Calculated properties

Calculations on CdSiAs₂ (Amm2) with PET-OMAD-S (machine-learned potential) yield a volume of 24.4 Å³ per atom.

Calculations on NbSi (Cmmm) with optB88-vdW yield a volume of 16.2 Å³ per atom.

Calculations on CaGa₂Se₂Te₂ (Cccm) (+1.2% equibiaxial strain in (001)) with HSE yield a volume of 29.4 Å³ per atom.

With GGA-PBEsol, we obtain for Ti2Rh4Ni2B (I4/mmm) (-1% uniaxial strain along [110]) a volume of 12.4 Å³ per atom.

With GGA-PBEsol, we obtain for BiTeS (C2/m) (+2% equibiaxial strain in (001)) a volume of 30.8 Å³ per atom.

Calculations on Sc2VAsO8 (Amm2) (+1.5% biaxial strain in the (001) plane) with GGA-PBEsol yield a volume of 13.1 Å³ per atom.

Calculations on Sc₂HfZr₃Al₆ (Imm2) (Imm2-ordered, unlike-pair fraction 67%) with r²SCAN yield a volume of 19.1 Å³ per atom.

Calculations on Y₂PdMn₃Al₄ (P4̄m2) with HSE12 yield a volume of 19.8 Å³ per atom.

With BLYP, we obtain for dolomite-type MgCdC₂O₆ a volume of 11.0 Å³ per atom. When it is measured, the volume is 10.30 Å³/atom (diffraction).

Calculations on Cd3ZnHg2O6 (C2/m) (C2/m order with 33% unlike pairs) with r²SCAN yield a volume of 14.2 Å³ per atom.

With TM, we obtain for FeSi₂ (Cmce) a volume of 12.1 Å³ per atom. Experimentally, it has a volume of 12.54 Å³/atom (diffraction).

Calculations on Au₂Cu₃NiIn₂ (Amm2) with r²SCAN yield a volume of 15.3 Å³ per atom.

Calculations on SnGePb8 (Imm2) with r²SCAN yield a volume of 39.3 Å³ per atom.

Calculations on SrLi2Y3S6 (C2/m) with GGA-PBEsol yield a volume of 21.2 Å³ per atom.

Calculations on WNiP (P-62m) (-1.2% uniaxial strain along [0001]) with HSE yield a volume of 12.0 Å³ per atom.

With PET-OMAD-S (machine-learned potential), we obtain for PbNiBiF (P4/nmm) a volume of 20.1 Å³ per atom.

With DFT-LDA, we obtain for FeIr₄In₃ (P4/mmm) a volume of 15.3 Å³ per atom.

Calculations on SrRuO₃ (P6₃mc) (pressurized to 15 GPa) with GGA-PBEsol yield a volume of 11.5 Å³ per atom. Experiment gives SrRuO3 (Pnma) at ambient pressure a volume of 12.08 Å³/atom (diffraction).

With HSE, we obtain for Eu₃ScPt₄ (P4/mmm) a volume of 22.1 Å³ per atom.

Calculations on PtPd₃Ni₄ (I4/mmm) with SevenNet-l3i5 (machine-learned potential) yield a volume of 13.4 Å³ per atom.

With GGA-PBEsol, we obtain for MgZn₅S₄Te₂ (R3) a volume of 22.6 Å³ per atom.

With GGA-PBEsol, we obtain for BaMn₂As₂ (I4/mmm) a volume of 20.9 Å³ per atom.

With MACE-MPA-0 (machine-learned potential), we obtain for Sc₂PtCu₂ (I4/mmm) a volume of 16.4 Å³ per atom.

With r²SCAN, we obtain for RbSeO₂F (P2₁/m) a volume of 20.1 Å³ per atom.

With GGA-PBEsol, we obtain for Ta₂Ru₄CuNi (P4/mmm) a volume of 13.7 Å³ per atom.

Calculations on LaAuO₂ (Pnnm) (+0.5% equibiaxial strain in (010)) with GGA-PBEsol yield a volume of 16.7 Å³ per atom.

With r2SCAN+D3(BJ), we obtain for C₄H₄GaI₃N₂ (P1̄) (-2.4% equibiaxial strain in (010)) a volume of 18.8 Å³ per atom. Experiment gives unstrained C4H4GaI3N2 (P-1) a volume of 19.56 Å³/atom (123 K, diffraction).

Calculations on omega-Ti (under uniaxial strain of -0.5% in the [0001] direction) with MEAM (force field) yield a volume of 17.4 Å³ per atom. In the lab, unstrained Ti (P63/mmc) shows a volume of 17.66 Å³/atom (diffraction).

With r²SCAN, we obtain for TiNi₅ (C2/m) a volume of 11.1 Å³ per atom.

Calculations on Mn₇Ru (I4/mmm) with MACE-MPA-0 (machine-learned potential) (remark: not the ground state) yield a volume of 11.7 Å³ per atom.

Calculations on Ca6Cd2N (Fm-3m) (+1% biaxial strain in the (111) plane) with MACE-MPA-0 (machine-learned potential) yield a volume of 29.3 Å³ per atom.

With SG4, we obtain for SnC (R3m) a volume of 15.8 Å³ per atom.